1. alpha-CsCl in Pm3̄m, cubic, neutral Cl vacancy, 32-atom supercell, Cl-rich conditions: DFT (r2SCAN) (remark: doubtful: it includes the strain energy of another functional's geometry) E_form 4.88 eV
2. In5P2AsSb2 in R3m, (11-20) surface, 4.4 Å film: DFT (r2SCAN) electron affinity 3.55 eV
3. Mg6S3SeTe2 in Pmm2, neutral Mg vacancy (site 2 of 6), 24-atom cell, from the pure elements: PBEsol+D3(BJ) (remark: doubtful: it includes the strain energy of another functional's geometry) E_form 5.33 eV
4. AlSc₂YO₆ in R3, rhombohedral: MACE-MPA-0+D3(BJ) (machine-learned potential) polycrystalline shear modulus in the Voigt-Reuss-Hill approximation 79.85 GPa, modulus of elasticity (Hill average) 208.1 GPa, second-order elastic constant C11 309.0 GPa, second-order elastic constant C12 145.9 GPa, second-order elastic constant C13 108.6 GPa, second-order elastic constant C33 254.2 GPa
5. NbTaSc₂O₈(010) surface in Cmmm, orthorhombic, film thickness 10.4 Å: r2SCAN+D3(BJ)-ATM valence band maximum below the vacuum level 7.33 eV
6. PbGe in F4̄3m, cubic, substitutional Bi on the Pb site, 25% Bi substitution: RPBE electronic DOS in a window of about ±0.4 eV centered on the Fermi energy 0.287 states/eV per atom
7. Cs₂Se₃ in Cmc2₁, orthorhombic: PBE0@PBE calculated E_gap 2.29 eV
8. CsSi(001) surface in Cmcm, orthorhombic, film thickness 9.7 Å: DFT-PBEsol surface formation energy 0.36 J/m²
9. FeMnTe₂(101̄0) surface in P3̄m1, trigonal, film thickness 10.6 Å: AM05 E_vac − EF 4.45 eV
10. HgSc₃NaSbAs₃ in R3m, rhombohedral: DFT-PBE D_calc 4.487 g/cc, mean NN distance 2.730 angstrom, a-axis length 8.977 angstrom, unit cell dimension c 11.21 angstrom, average distance d_avg from Sb to the 5 nearest atoms 2.899 angstrom, average distance d_avg from As to the 5 nearest atoms 2.725 angstrom
11. stishovite (SiO₂), (100) face, film thickness 6.3 Å: HSE06@PBE calculated smallest direct gap 6.500 eV; vs measured: bulk SiO2 (P42/mnm): optical gap = 8.75 eV (single crystal, 290 K, optical absorption threshold)
12. Si₄CGe₃ in Cm, monoclinic: DFT (LDA) shortest interatomic distance d_min 1.895 angstrom
13. WMoS3Se in P3m1, Nb substituting for W (site 1 of 2), 25% Nb: PBE+D3(BJ) a-axis length 3.199 angstrom, unit cell dimension c 24.44 angstrom, mean dopant-site bond length (CN = 6) 2.501 angstrom, ΔV_atom/V_atom 0.766 %
14. InAl₃O₆ in R3, rhombohedral, neutral O vacancy (4-fold site), 40 atoms per supercell, pure elements as reference: vdW-DF-cx (remark: doubtful: it includes the strain energy of another functional's geometry) E_form 4.73 eV
15. Sn₂MgGeO₄ in Pm, monoclinic, nanosheet, 2-layer-thick film: rVV10 hole effective mass mh* harmonically averaged over directions 1.558 mₑ
16. TiO₂ in Pnma, orthorhombic, substitutional N on the O site (2-fold site), 12.5% N substitution: DFT-PBE net spin magnetic moment per cell 1 μB, largest on-site spin moment 0.276 μB
17. Ga3AsSb2 in P3m1, neutral As vacancy, 24-atom cell, from the pure elements: DFT-PBE E_form 2.40 eV
18. SnSiO₄(100) surface in P4̄2₁m, tetragonal, film thickness 8.9 Å: DFT-PBEsol valence band maximum below the vacuum level 7.61 eV
19. Ag₁₀P₂S₈I₃Cl in Cm, monoclinic: DFT-PBEsol electron band mass 0.18 mₑ
20. zincblende BP(110) surface in F4̄3m, cubic, film thickness 16.0 Å: rev-vdW-DF2 calculated E_gap 0.42 eV; vs measured: bulk BP (F-43m): band gap = 2.1 eV
21. luzonite-type In3GaAs4 in P-43m: DFT (LDA) a-axis length 5.920 angstrom
22. Pb₂SSe(112̄0) surface in R3̄m, rhombohedral, film thickness 10.8 Å: DFT-PBE mean NN distance 2.899 angstrom, distance between the top and bottom atomic planes of the slab 8.671 angstrom, shortest interatomic distance d_min 2.823 angstrom
23. Pd₂NiTaTi₂Ge₃ in Amm2, orthorhombic: DFT (r2SCAN) (remark: doubtful: it includes the strain energy of another functional's geometry) ΔE_mix vs. Amm2 Ti₂TaPd₃Ge₃ and Amm2 Ti₂TaNi₃Ge₃ 2.783 meV atom⁻¹
24. Ta2AsP in P-6m2: PET-MAD-S 1.6 (machine-learned potential) average volume per atom 16.5 Å3/atom
25. Zn₂SeTe(112̄0) surface in R3m, rhombohedral, film thickness 4.2 Å: DFT-PBE electron affinity 3.27 eV
26. GaFeLuO₄ in R3m, rhombohedral: DFT-PBEsol (remark: doubtful) electronic DOS in a window of about ±0.4 eV centered on the Fermi energy 0.429 states/eV per atom, degree of spin polarisation around EF -95.04 %
27. GeSiO₄(001) surface in P2₁, monoclinic, film thickness 7.0 Å: DFT-PBE valence band maximum below the vacuum level 8.06 eV
28. GaIn₄As₂Sb₃ in Cm, monoclinic: DFT-PBEsol minimum optical phonon frequency ω_min at the Γ point (imaginary modes negative) 35.16 cm-1
29. AgSrAs(112̄0) surface in P6₃/mmc, hexagonal, film thickness 4.4 Å: DFT (r2SCAN) electron affinity 2.97 eV
30. SnTiO₄ in I4̄m2, tetragonal: DFT (r2SCAN) K0 187 GPa
31. NiRuGe₂(001) surface in P2₁, monoclinic, film thickness 14.2 Å: DFT-PBEsol mean NN distance 2.395 angstrom, distance between the top and bottom atomic planes of the slab 13.64 angstrom, shortest interatomic distance d_min 2.360 angstrom
32. Ru₂BiTiO₆ in R3, rhombohedral: MACE-MPA-0 (machine-learned potential) Debye temperature from elastic constants 251.1 K